First-principles data

Compound & Space group & System & Theory & Remark & Computed direct band gap [eV] & observed \\
\hline
2H-silicon & - & +0.5% (10$\bar{1}$0) biaxial strain & GGA-PBE & - & 0.980 & unstrained Si (Fd-3m): smallest direct gap 3.5 eV (approximate value) \\
orthorhombic Mg$_{2}$Cd$_{3}$ZnTe$_{6}$ & C222 & +1% uniaxial deformation along [100] & rSCAN & - & 1.733 & - \\
InTlS2-III & P63/mmc & - & GGA-PBEsol & doubtful: the gap is so narrow that the bands may be crossed or inverted & 1.148 & InTlS2 (monoclinic layered, C2/c): smallest direct gap 2.28 eV (300 K, optical measurements) \\
tetragonal ordered Cs$_{0.5}$Na$_{0.5}$F & P4/mmm & - & GW (G0W0 from PBE) & - & 7.428 & - \\
HgGeI4 & - & sheet & HSE & - & 2.339 & - \\
hexagonal cadmium sulphide (CdS) & P6$_{3}$mc & - & AM05 & - & 1.302 & CdS (sphalerite, F-43m): band gap 2.42 eV (298 K) \\
GaInN2 & P3m1 & - & HSE & - & 1.433 & In0.5Ga0.5N (alloy, wurtzite, P63mc): band gap 1.75 eV (film, 295 K, optical absorption) \\
hexagonal Ca$_{2}$PH & P$\bar{6}$m2 & P = 6 GPa & GW (G0W0 from PBE) & - & 3.010 & - \\